DFT results

1. Al₅As₄P (space group I4̄): PBEsol harmonic mean of the directional hole effective masses 0.256 mₑ, polycrystalline shear modulus in the Voigt-Reuss-Hill approximation 40.46 GPa, Young's modulus (Voigt–Reuss–Hill average) 102.9 GPa, elastic stiffness c11 120.7 GPa, elastic stiffness c12 47.77 GPa
2. C₂H₈Cl₂N₄S₂Zn (space group P1̄): DD-RSH-CAM calculated VBM–CBM gap 7.1 eV
3. C14H14N4O4 (space group P-1), +4.5% biaxial strain in the (100) plane, other dimensions held: r2SCAN+D3(BJ) calculated VBM–CBM gap 2.0 eV
4. TiN₂O₆F₂ (space group P3̄m1): r2SCAN+D3(BJ) theoretical density 2.949 g cm⁻³, mean nearest-neighbour distance 1.403 Å, a-axis length 4.884 Å, lattice constant c 5.720 Å, average N-site bond length (4 nearest neighbors) 1.363 Å
5. Pb₇S₂Se₂Te₃ (space group C2/m): r2SCAN atomic volume 31 Å^3/atom
6. CrCo2 (space group Cmcm): HSE06 (remark: doubtful: a missing or small moment may come from starting with too little spin, or none) ΔH_f 1.0 eV per atom
7. Sr₂V₂O₇ (space group Cmcm): r2SCAN (remark: doubtful) harmonic mean of the directional hole effective masses 1.995 mₑ
8. Ba₂RuFeO₆ (space group Fm3̄m), uniaxial [111] strain of -0.75%: PET-OMat-S (machine-learned potential) elastic strain energy 0.513 meV per atom, uniaxial tensile stress (negative in compression) -1.715 GPa
9. HfPdCu (space group I4mm), -1% isotropic strain within the (110) plane: HSE06 average DOS within approximately ±0.2 eV of the Fermi level 0.282 states/eV per atom, average Fermi velocity 6.593 10⁵ m/s, elastic strain energy 3.617 meV per atom, average of the two in-plane principal stresses (tension taken as positive) -3.730 GPa
10. double perovskite Ba₂MgMoO₆: HSE06 theoretical density 6.198 g cm⁻³, mean nearest-neighbour distance 2.124 Å, a-axis length 8.073 Å, average Mg-site bond length (6 nearest neighbors) 2.121 Å [experimental value: a = 8.084 Å]
11. ZrNi₂Ge₃ (space group I4/mmm): PBEsol calculated VBM–CBM gap 0.0 eV
12. SrO (space group Pm3̄m), at 5 gigapascals: PBEsol+D3 harmonic mean of the directional hole effective masses 0.657 mₑ
13. TlSrF₃ (space group Pm3̄m): r2SCAN photon energy at which the absorption coefficient reaches 10 μm⁻¹ 5.162 eV, R at 589 nm 6.386 %, refractive index at 589 nm 1.676, optical extinction coefficient at a wavelength of 589 nm 0.000, refractive index at 193 nm 1.902, optical extinction coefficient at a wavelength of 193 nm 0.949
14. C8H10 (space group Pbca), -4.5% biaxial strain in the (100) plane: HSEsol calculated VBM–CBM gap 6.9 eV
15. PbSc₂ZrO₆ (space group R32): HSE06 calculated VBM–CBM gap 3.5 eV
16. LuNb2Al4 (space group I4/mmm): r2SCAN ΔH_f -0.5 eV per atom